Simulation summary

Calculations on a P substitutional on O (PO) in α-NaFeO<sub>2</sub> (1 in 14) with GGA-PBE (remark: not the ground state) yield an a-axis lattice constant of 3.112 Å, a c-axis lattice parameter of 16.42 Å, an average distance from the dopant site to its 3 nearest neighbors of 2.259 Å and a volume change per atom of 4.552 %. With rigid-ion Morse (force field), we obtain for alpha-quartz GeO<sub>2</sub> a volume of 16.6 A^3/atom. Measurements on it find a volume of 13.54 Å³/atom (298 K, diffraction). With GGA-PBEsol, we obtain for LiIn (space group Pm-3m) an electronic density of states near the Fermi level (within about 0.2 eV) of 0.293 states/eV per atom and a Fermi-surface average of v<sub>F</sub> of 12.29 10⁵ m/s. With r²SCAN, we obtain for a neutral vacant Sn site (VSn) in KSnP (space group P6<sub>3</sub>mc) (24-atom cell, from the pure elements) an E<sub>f</sub> of 2.79 eV. With PBE+D3(BJ), we obtain for a sheet of HfTiS4 (space group P2/m) (3 layers) a cleaving energy of 0.48 J m⁻². With r²SCAN, we obtain for SiGe<sub>4</sub>C<sub>7</sub> (space group Cm) a volume of 11.9 A^3/atom. With optB86b-vdW, we obtain for the (001) surface of FeS (space group Pnma) (8.4 Å film) (remark: doubtful) an electronic density of states near the Fermi level (within about 0.2 eV) of 1.021 states/eV per atom. Calculations on the (11-20) surface of K2PtC2 (space group P-3m1) (10.2 Å film) with r²SCAN yield a CBM depth below vacuum of 1.44 eV.